Cr3B4 (Immm): theory against experiment

Thermal expansion at 300 K: calculated: DFT (r2SCAN) 6.1 10⁻⁶/K; r²SCAN, quasi-harmonic to first order 6 10⁻⁶/K | lab: 11.8 10⁻⁶/K (300 to 1300 K)
Formation energy: calculated: DFT (r2SCAN) -0.382 eV/atom; r²SCANh -0.28 eV/atom; PET-OMATPES (a learned potential that was trained on r²SCAN), at its own relaxed structure and not DFT's -0.483 eV/atom; vdW-DF2 -0.28 eV/atom; rVV10 -0.398 eV/atom; MS2 -0.328 eV/atom; r²SCAN+rVV10 -0.395 eV/atom; PBE+D3 -0.512 eV/atom; PBE0 -0.21 eV/atom; BLYP -0.332 eV/atom; DFT (PBE) -0.464 eV/atom; rev-vdW-DF2 -0.46 eV/atom; DFT (PBEsol) -0.514 eV/atom; SCAN -0.347 eV/atom | lab: -281.2 kJ/mol, or -0.4163 eV/atom (formation enthalpy, orthorhombic, 298 K)
Density: calculated: DFT (r2SCAN) 5.77 g/cm³; DFT (PBEsol) 6.059 g/cm³; DFT (PBE) 5.928 g/cm³ | lab: 5.763 g/cm³ (X-ray density); 5.76 g/cm³ (orthorhombic); 5.8 g/cm³ (D7b, orthorhombic, calculated from the unit cell)
Volume: calculated: MACE-MPA-0 (machine-learned potential) 7.92 Å³/atom; DFT (r2SCAN) 8.2 Å³/atom; r²SCAN0 8.69 Å³/atom; PBE0 8.5 Å³/atom; hybrid DFT (HSE06) 7.709 Å³/atom; optB88-vdW 8 Å³/atom; rev-vdW-DF2 7.91 Å³/atom; PBE+D3 7.77 Å³/atom; rVV10 8.03 Å³/atom; LAK 8.51 Å³/atom; DFT (PBEsol) 7.78 Å³/atom; BLYP 8.23 Å³/atom; DFT (PBE) 7.97 Å³/atom; DFT-LDA 7.579 Å³/atom | lab: 8.20 Å³/atom (diffraction)
Band gap: calculated: v2-sregTM 0.00 eV; r²SCAN-L 0.00 eV; RPBE 0.00 eV; DFT (PBEsol) 0.00 eV; BEEF-vdW 0.00 eV; hybrid DFT (HSE06) 0.00 eV; DFT (PBE) 0.00 eV; rev-vdW-DF2 0.00 eV; r²SCAN+rVV10 0.00 eV; DFT (r2SCAN) 0.00 eV; MVS 0.00 eV; vdW-DF-cx 0.00 eV; HISS+SOC 0.00 eV; DFT-LDA 0.00 eV | lab: 0 eV (metallic, no gap)